Benchmark for Tl2Cu(CO3)2 (P21/c)

Volume
- experiment: 14.33 Å³/atom (diffraction)
- calculated, r2SCAN+U: 14.41 Å³/atom
- calculated, DFT (r2SCAN): 14.41 Å³/atom

Density
- experiment: 6.21 g/cm³ (single crystal)
- calculated, DFT (r2SCAN): 6.21 g/cm³
- calculated, r2SCAN+U: 6.21 g/cm³